First-principles data

Formula	Space group	Case	Functional	Remark	Result	experiment
PdAuSn8	C222	8 GPa	DFT-PBE	-	a-axis length 6.372 Å; b lattice parameter 11.39 Å; cell parameter along the c axis 6.322 Å; ρ_calc 9.066 g/cm³; average nearest-neighbor distance 2.766 Å; d_min(Au–first shell) 2.810 Å	-
Co3NiSi8	R-3m	biaxial ε∥ = -2%, (0001) plane	DFT-r2SCAN	-	D(E) averaged from about 0.4 eV below to about 0.4 eV above EF 0.241 states/eV per atom	-
Li4ZrCO6	C2	16 GPa	DFT-PBEsol	-	theoretical minimum direct energy gap 4.277 eV	-
collapsed tetragonal CaFe2As2	I4/mmm	-2.4% biaxial strain in the (110) plane	PET-OMat-S (machine-learned potential)	without LO-TO splitting	highest phonon wavenumber at q = 0 (without LO–TO splitting) 327 cm^-1	-
FeCo3	Pm-3m	-	SCAN	-	formation energy from the elements -0.1 eV per atom	-
ZrTiO4	Cmmm	+0.75% uniaxial strain along [001]	DFT-PBE	without LO-TO splitting	highest phonon wavenumber at q = 0 (without LO–TO splitting) 760 cm^-1	unstrained ZrTiO4 (alloy, Pbcn): highest zone-centre phonon 799 cm⁻¹ (Raman spectroscopy)
Li2Ag3In3	Cm	biaxial ε∥ = +3%, (001) plane	PBE+D3(BJ)	-	total energy per atom referenced to zero strain 10.86 meV atom⁻¹; mean in-plane stress σ∥ (positive = tensile) 3.026 GPa	-
LiNiOS	R3m	-	MACE-MPA-0 (machine-learned potential)	-	V/N 12 A^3/atom	-
rock-salt InN	Fm-3m	-	DFT-r2SCAN	-	Poisson's ratio (Voigt–Reuss–Hill average) 0.255; polycrystalline P-wave velocity 6.309 km/s; speed of sound (shear waves, polycrystal) 3.619 km/s; θD from elastic constants 514.0 K	InN (P63mc): Debye temperature 660 K (calorimetric, fit over narrow temperature range, heat capacity Debye fit)
Fe2HfO4	Fd-3m	-	DFT (LDA)	-	magnetization M 1.1 μB per atom	-
MnSiN2 (manganese silicon nitride)	Cm	-	MACE-MPA-0 (machine-learned potential)	-	Hill-averaged shear modulus GH 88.05 GPa; Young's modulus E in the Hill approximation 216.4 GPa; Poisson's ratio (Voigt–Reuss–Hill average) 0.229; polycrystalline P-wave velocity 7.518 km/s; speed of sound (shear waves, polycrystal) 4.459 km/s; θD from elastic constants 673.4 K	-
Y2Te3 (yttrium sesquitelluride)	-	2D slab	DFT-PBE	-	average in-plane Young's modulus Y2D 54.00 N/m	-
HfZr2Nb2N5	R3m	uniaxially strained by +0.5% along [0001]	DFT-r2SCAN	-	⟨ε⊥⟩ -0.162 %	-
zinc-blende GaP	F-43m	-2% biaxial strain in the (001) plane	HSE06@PBE	-	theoretical minimum direct energy gap 2.585 eV	unstrained GaP (zincblende, F-43m): smallest direct gap 2.78 eV (300 K, at zone centre)
NbRuRhCo	Pmmm	+4.5% biaxial strain in the (001) plane, other dimensions held	PW91	-	theoretical band gap Eg 0.0 eV	-
PbGe	F-43m	at the lattice parameters of PbSn	DFT-PBE	-	average nearest-neighbor distance 2.972 Å; average distance from the Ge site to its 4 nearest neighbors 2.972 Å	-
BaAu2ZrSe4	Imm2	-	DFT (LDA)	-	theoretical band gap Eg 0.0 eV	-
ordered Zr0.75Ti0.25O2	I-42m	biaxial ε∥ = -1.5%, (001) plane	MACE-MPA-0 (machine-learned potential)	-	V/N 11 A^3/atom	-
PbSrTi2O6	P4mm	+1.5% uniaxial strain along [110]	DFT-PBE	-	a-axis length 3.952 Å; ρ_calc 6.413 g/cm³; average nearest-neighbor distance 2.056 Å; d_min(Ti–first shell) 1.813 Å; maximum first-shell Ti–neighbour separation r_max 1.989 Å	-
NiAuSn8	C222	uniaxially strained by +4.5% along [001]	DFT-PBE	-	D(E) averaged from about 0.2 eV below to about 0.2 eV above EF 0.431 states/eV per atom; uniaxial stress σ (positive in tension) 3.345 GPa	-
GeSi2N4	R3m	-	DFT-HSE06	-	theoretical band gap Eg 3.9 eV	-
ordered LiTa0.5Nb0.5O3	P4/m	-	DFT (LDA)	-	theoretical minimum direct energy gap 2.317 eV	-
BeMg3Hg3Se7	R3m	-	PBEsol+D3(BJ)	doubtful: the gap is so narrow that the bands may be inverted	hole effective mass mh* harmonically averaged over directions 0.156 m_e	-
Sn2CGe	P-4m2	-	SevenNet-l3i5 (machine-learned potential)	-	lowest Γ-point phonon frequency excluding acoustic modes (imaginary reported as negative) 72.96 cm^-1	-